{"formula": "trigonal VSnS3Se", "sg": "P3m1, no. 156", "case": "uniaxially strained by -1.2% along [1-100]", "xc": "PBE+D3(BJ)", "magnetic moment per atom [μB/atom]": 0.2}
{"formula": "orthorhombic MnFePdNi5", "sg": "Amm2, no. 38", "case": "under biaxial strain of +3% in the (001) plane", "xc": "PBE", "lattice parameter a [angstrom]": 3.720, "b lattice parameter [angstrom]": 7.459, "c-axis lattice parameter [angstrom]": 7.027, "ρ [g/cm³]": 8.698, "average distance from each atom to its closest neighbor [angstrom]": 2.500, "minimum first-shell distance around Ni [angstrom]": 2.473}
{"formula": "orthorhombic SnPb3C2Ge2", "sg": "Pmm2, no. 25", "xc": "MACE-MPA-0 (machine-learned potential)", "G_Hill [GPa]": 18.47, "Hill-averaged Young's modulus [GPa]": 50.21}
{"formula": "face-centered cubic Sc", "xc": "PET-OMat-S (machine-learned potential)", "bulk modulus [GPa]": 49, "experiment": "Sc (hexagonal, P63/mmc): bulk modulus 56.6 GPa"}
{"formula": "rhombohedral Zn7S4Se3", "sg": "R3m, no. 160", "case": "under biaxial strain of -2.4% in the (0001) plane", "xc": "Stillinger-Weber (force field)", "volume per atom [Å3/atom]": 21}
{"formula": "monoclinic Hf2ZrSe5Te", "sg": "Cm, no. 8", "case": "under biaxial strain of -1.5% in the (100) plane", "xc": "optB88-vdW", "volume per atom [Å3/atom]": 26}
{"formula": "4H-Ge", "case": "under biaxial strain of -2% in the (0001) plane", "xc": "r2SCAN", "remark": "without LO-TO splitting", "highest Γ-point phonon frequency [cm⁻¹]": 313, "experiment": "unstrained Ge (diamond cubic, Fd-3m): highest zone-centre phonon 300.5 cm⁻¹ (300 K, micro-Raman spectroscopy)"}
{"formula": "orthorhombic Ga2AlP3", "sg": "Imm2, no. 44", "case": "+4.5% shear, axes [001] and [100]", "xc": "GFN1-xTB (tight binding)", "elastic strain energy [meV/atom]": 6.955, "τ [GPa]": 2.252}